Calculations on orthorhombic NiSc [Cmcm, orthorhombic] with AM05 yield a formation energy of -0.45 eV/atom. Experimentally, NiSc (Pm-3m) has a formation enthalpy of -89.3 kJ/mol, or -0.463 eV per atom (give or take 0.024, by direct synthesis calorimetry).
With hybrid DFT (HSE06), we obtain for Ca2AuAs [Fm-3m] (on the lattice of Ca2AuSb) a theoretical band gap of 0.31 eV.
Calculations on tetragonal Hf8Ag2CuNi [I4/mmm, tetragonal] with SevenNet-l3i5 (machine-learned potential) yield a shear modulus (Hill average) of 28.06 GPa, a Young's modulus (Hill average) of 77.87 GPa, a highest zone-centre vibration of the computed cell of 156.5 cm⁻¹, a Poisson's ratio (Hill average) of 0.388, a longitudinal speed of sound in a polycrystal of 3.494 km/s and a transverse speed of sound in a polycrystal of 1.498 km/s.
With HISS, we obtain for monoclinic ordered La2Ti2Si0.5Ge0.5O9 [Cm, monoclinic] a volume of 12.4 Å³/atom.
Calculations on tetragonal Cu2HgSiSe4 [I-42m, tetragonal] with hybrid DFT (HSE06) yield a volume of 22.8 Å³/atom.
With revM06, we obtain for β-SrHN a theoretical band gap of 4.71 eV.
Calculations on rhombohedral ordered Sc0.5Al0.5N [R-3m, rhombohedral] with DFT (r2SCAN) yield a lattice constant a of 3.032 Å, a lattice constant c of 29.69 Å, a density of 4.213 g/cm³, a mean distance to the nearest neighbour of 2.127 Å, a shortest distance from Al to its first shell of neighbours of 2.079 Å and a longest distance from Al to its first shell of neighbours of 2.099 Å.
With HSE06+D3(BJ), we obtain for orthorhombic Y2OS2 [Cmc21, orthorhombic] (remark: without LO-TO splitting) a highest zone-center phonon of 465 cm-1.
With DFT (r2SCAN), we obtain for orthorhombic Ga2O3 [Pbcn, orthorhombic] a lowest optical phonon at the zone centre (negative if imaginary) of 139.1 cm⁻¹, a mean electronic relative permittivity of 4.207 and a long-wavelength refractive index (mean over directions) of 2.051. When Ga2O3 (C2/m) is measured, the refractive index is 1.93. When Ga2O3 (β, C2/m) is measured, the electronic permittivity is 3.57.
Calculations on rhombohedral PbSnSSe [R-3m, rhombohedral] with DFT (r2SCAN) yield a lowest optical phonon at the zone centre (negative if imaginary) of -45.68 cm⁻¹.
Calculations on monoclinic NbMoGe4 [C2/m, monoclinic] with DFT (r2SCAN) yield a resistivity at 300 K of 20.3 μΩ cm.
Calculations on rhombohedral LaPd2Sb [R-3m, rhombohedral] with DFT-PBEsol yield a volume of 21.7 Å³/atom.
With DFT-PBEsol, we obtain for rhombohedral ordered In0.375Al0.625P0.75Sb0.25 [R3m, rhombohedral] a formation energy of -0.27 eV/atom.
With PET-MAD-S 1.6 (machine-learned potential), we obtain for osbornite (TiN) (biaxially strained by -2% in the (111) plane) an energy relative to the unstrained cell of 10.76 meV/atom and a mean in-plane stress, positive in tension of -9.250 GPa.
Calculations on zinc blende BeS (+2% biaxial strain parallel to (111), zero out-of-plane strain) with r²SCAN+D3(BJ) yield an energy relative to the unstrained cell of 8.300 meV/atom and a mean in-plane stress, positive in tension of 4.811 GPa.
Calculations on CaRu2Sb2 [I4/mmm] with PET-OMat-S (machine-learned potential) yield a volume of 22.2 Å³/atom.
Calculations on cubic RhAsSe [P213, cubic] (P = 5 GPa) with DFT (r2SCAN) yield a static dielectric constant of 21.8.
Calculations on trigonal Y2ZnGa3 [P3m1, trigonal] with DFT (r2SCAN) yield a resistivity times mean free path, ρλ (along c) of 16.55 10⁻¹⁶ Ω m².
With DFT (LDA), we obtain for tetragonal Mn2Pt3 [I4/mmm, tetragonal] (remark: not the ground state; doubtful: it relaxed to a cell whose proportions differ from the given one's by over 8%) a density of states within about 0.2 eV of the Fermi level of 1.397 states/eV per atom, a spin polarisation near the Fermi level of 44.80 % and a largest spin moment on one atom of 1.732 μB.
Calculations on tetragonal ordered Hf1.5Ti0.5CN [P4mm, tetragonal] with DFT-PBEsol (remark: without LO-TO splitting) yield a highest zone-center phonon of 633 cm-1.
With r²SCAN+D3(BJ), we obtain for trigonal ordered Hf0.5Zr0.5S0.75Se1.25 [P3m1, trigonal] (biaxially strained by +1.5% in the (0001) plane) a lowest optical phonon at the zone centre (negative if imaginary) of 15.22 cm⁻¹.
With v2-sregTM, we obtain for orthorhombic PbSi3CGe3 [Amm2, orthorhombic] (biaxially strained by +2.25% in the (010) plane) a density of states within about 0.2 eV of the Fermi level of 0.265 states/eV per atom.
With DFT-PBEsol, we obtain for trigonal ordered Mg0.25Zn0.75Se0.5Te0.5 [P3m1, trigonal] (P = 8 GPa) a theoretical band gap of 0.89 eV.
With HSEsol, we obtain for TaNb [Cmme] a density of states within about 0.2 eV of the Fermi level of 1.138 states/eV per atom and a mean Fermi velocity of 4.998 10⁵ m/s.
Calculations on tetragonal RuNi4Al5 [P4/mmm, tetragonal] with hybrid DFT (HSE06) yield a density of states within about 0.2 eV of the Fermi level of 0.313 states/eV per atom.
With DFT-PBEsol, we obtain for trigonal CaCo2O6 [P-31m, trigonal] (+2.25% [11-20] uniaxial strain) (remark: without LO-TO splitting) a highest zone-center phonon of 668 cm-1.
With hybrid DFT (HSE06), we obtain for cubic Ca3Cd [Pm-3m, cubic] (remark: doubtful) a mean Fermi velocity of 4.537 10⁵ m/s.
With DFT (r2SCAN), we obtain for Li4PbSb2 [R-3m] a theoretical band gap of 0.92 eV.
With DFT-PBEsol, we obtain for monoclinic MgAuAl4 [C2/m, monoclinic] a density of states within about 0.2 eV of the Fermi level of 0.365 states/eV per atom, a shear modulus (Hill average) of 19.44 GPa, a Young's modulus (Hill average) of 54.17 GPa, a Poisson's ratio (Hill average) of 0.393, a longitudinal speed of sound in a polycrystal of 4.519 km/s and a transverse speed of sound in a polycrystal of 1.895 km/s.
Calculations on rhombohedral BeZn3S4 [R3m, rhombohedral] (+0.8% [1-100] uniaxial strain) with hybrid DFT (HSE06) yield a theoretical smallest direct gap of 3.798 eV.
With HSEsol, we obtain for metacinnabar (HgS) a volume of 25.1 Å³/atom. As measured, HgS (F-43m) has a volume of 25.05 Å³/atom (diffraction).
Calculations on In2Pd3Zn [P4/mmm] with SevenNet-0 (machine-learned potential) yield a shear modulus (Hill average) of 16.78 GPa, a Young's modulus (Hill average) of 48.19 GPa, an elastic constant C11 of 128.8 GPa, an elastic constant C12 of 119.2 GPa, an elastic constant C13 of 123.6 GPa and an elastic constant C33 of 151.2 GPa.